Pd1 Rh2 Ti3 (#123) was studied in r2SCAN, where its volumetric mass density equals 8.369 g cm⁻³, its nearest-neighbor distance averaged over all atoms equals 2.689 angstrom, its a-axis length equals 2.935 angstrom, its c equals 10.50 angstrom and its mean bond length between the Rh site and its 12 nearest neighbours equals 2.765 angstrom.
Within PET-OMat-S+D3(BJ) (machine-learned potential), N6 Ti1 Zn3 Zr2 (#157) is found to have a transverse wave speed cT in a polycrystalline solid of 3.352 km s⁻¹ and a Debye temperature from elastic constants of 492.9 K.
Within r²SCAN+SOC, B1 In1 Ti3 (#221) is found to have a formation energy from the elements of -0.47 eV atom⁻¹.
Mo1 Ni1 Sn1 (#194) (in the unit cell of NbNiSn) was studied in r²SCAN-L, where its magnetic moment per atom equals 0.42 Bohr magnetons per atom.
In experiments on Eu1 Ge3 Ni1 (I4mm), the saturation moment per atom is 1.4 μB (BaNiSn3-type tetragonal, single crystal, in a saturating field, 1.8 K, single-crystal magnetisation). Within PBEsol, Eu1 Ge3 Ni1 (#107) is found to have a magnetic moment per atom of 1.35 Bohr magnetons per atom.
FeIr3 (P2/m) was studied in r²SCAN+rVV10, where its magnetic moment per atom equals 0.00 Bohr magnetons per atom.
Within MS0, Ag1 Mg2 Sc3 (#123) is found to have a volume per atom of 22.0 Å³/atom.
Within MACE-MPA-0 (machine-learned potential), Br2 Cl1 In1 Sr1 (#11) ((001) plane strained biaxially by -1.2%) is found to have an E(ε) − E(0) of 0.782 meV per atom and an avg. in-plane stress (+ = tension) of -0.286 GPa.
Within DD-PBE0, ordered Sc0.5Al0.5N (#160) ((11-20) plane strained biaxially by -3%) is found to have a calculated Eg of 4.11 eV.
ordered Ge0.6Sn0.4SSe (#156) was studied in rVV10, where its C44 equals 8.38 GPa and its Poisson's ratio from the Hill-averaged bulk and shear moduli equals 0.305.
Within PET-OMAD-S (machine-learned potential), ordered PbCdS1.5Se0.5 (#166) is found to have a formation energy from the elements of -0.52 eV atom⁻¹.
Within LDA, Ba2 C3 Cd1 N6 (#12) is found to have an effective mass of electrons of 0.67 m0.